{"compound": "SiP", "space_group": "R-3m, no. 166", "method": "HISS+SOC", "theoretical bandgap [eV]": 1.29, "measured": "SiP (Cmc21): band gap = 1.71 eV"}
{"compound": "ScY3O6", "space_group": "R-3, no. 148", "method": "OFR2", "theoretical bandgap [eV]": 4.64}
{"compound": "Au2Si", "space_group": "Fm-3m, no. 225", "method": "HSE", "theoretical bandgap [eV]": 0.00}
{"compound": "Hg2Mg2Se3Te", "space_group": "R3m, no. 160", "method": "GGA-PBEsol", "theoretical bandgap [eV]": 0.00}
{"compound": "Sn2Ge2SSe3", "space_group": "R3m", "system": "+1.5% uniaxial strain along [11-20], other dimensions held", "method": "HSE", "theoretical bandgap [eV]": 0.47}
{"compound": "LuBaO6Br", "space_group": "P312, no. 149", "system": "same cell size and shape as BaLuO6I", "method": "HSE", "theoretical bandgap [eV]": 2.72}
{"compound": "Be2PbSnSeTe3", "space_group": "Pm, no. 6", "method": "HSE", "theoretical bandgap [eV]": 0.46}
{"compound": "MgPbGeO4", "space_group": "Pmc21", "method": "HSE", "remark": "doubtful", "theoretical bandgap [eV]": 0.57}
{"compound": "WMo5", "space_group": "P4/mmm, no. 123", "system": "same cell size and shape as Ta5W", "method": "GGA-PBEsol", "theoretical bandgap [eV]": 0.00}
{"compound": "ordered RbCl0.25Br0.75", "space_group": "Pm-3m, no. 221", "system": "ε_[110] = -2.4%, uniaxial", "method": "GGA-PBEsol", "theoretical bandgap [eV]": 4.33}
{"compound": "ordered CuS0.8Te0.2", "space_group": "R3m, no. 160", "method": "HSE", "theoretical bandgap [eV]": 0.00}
{"compound": "Ga2AgLiS4", "space_group": "I-42m, no. 121", "system": "(001) plane strained biaxially by -1.2%", "method": "evGW0@r²SCAN", "theoretical bandgap [eV]": 3.10}
{"compound": "SrNa2Se2", "space_group": "P-3m1, no. 164", "method": "HSE", "theoretical bandgap [eV]": 3.31}
{"compound": "HfTiN2", "space_group": "P-3m1", "method": "HSE", "theoretical bandgap [eV]": 0.00}
{"compound": "AlCuCa", "space_group": "P4/nmm, no. 129", "method": "r²SCAN", "theoretical bandgap [eV]": 0.00}
{"compound": "BaSrZn2SiGa", "space_group": "P3m1, no. 156", "system": "same cell size and shape as BaSrZn2SiSn", "method": "HSE", "theoretical bandgap [eV]": 0.00}